Calculations on lutetium tantalate [P2/c] (+0.8% uniaxial strain along [010]) with PET-MAD-S 1.6 (machine-learned potential) yield an energy relative to the unstrained cell of 0.298 meV/atom and a uniaxial stress, positive in tension of 0.976 GPa.

With r²SCAN, we obtain for Cu1 Mo3 [P2/m] (on the lattice of Mo3Ag) a lowest optical phonon at the zone centre (negative if imaginary) of 69.35 cm⁻¹.

Calculations on Pd5SnSe2 [I4/mmm] with r²SCAN+D3(BJ) yield a lowest optical phonon at the zone centre (negative if imaginary) of 67.00 cm⁻¹.

With r²SCAN, we obtain for Ca2 Cu1 P2 Pd1 [P-6m2] a density of states within about 0.2 eV of the Fermi level of 0.199 states/eV per atom, a shear modulus (Hill average) of 41.85 GPa, a Young's modulus (Hill average) of 107.6 GPa, an elastic constant C11 of 176.2 GPa, an elastic constant C12 of 94.80 GPa and an elastic constant C13 of 36.03 GPa.

Calculations on N1 Sc1 Zr1 [P-6m2] with MS-PBEl yield a density of states within about 0.2 eV of the Fermi level of 0.373 states/eV per atom.

Calculations on AlB2PAs2 [Imm2] (-1% uniaxial strain along [010]) with evGW0@r²SCAN yield a calculated band gap of 1.3 eV.

Calculations on antimony sulfobromide [C2/m] with vdW-DF2 yield a volume of 31 Å³/atom. Experiment gives SbSBr (Pnma) a volume of 26.01 Å³/atom (diffraction).

With r²SCAN, we obtain for Pb3 Se1 Te2 [P-3m1] a lattice constant a of 4.537 Å, a lattice constant c of 11.11 Å, a density of 8.011 g/cm³ and a mean distance to the nearest neighbour of 3.186 Å.

With rSCAN, we obtain for In2 Pd1 [Fm-3m] a density of states within about 0.2 eV of the Fermi level of 0.360 states/eV per atom and a mean Fermi velocity of 12.25 10⁵ m/s.

Calculations on Al1 La3 O1 [Pm-3m] (+3.38% shear strain between [110] and [001]) with PBEsol (remark: without LO-TO splitting) yield a top optical phonon of 375 cm-1.

Calculations on MgHg2SSe2 [Cmc21] with r²SCAN yield a calculated band gap of 0.8 eV.

With PBEsol, we obtain for Mg2Hg3STe4 [R3m] (remark: without LO-TO splitting) a top optical phonon of 263 cm-1.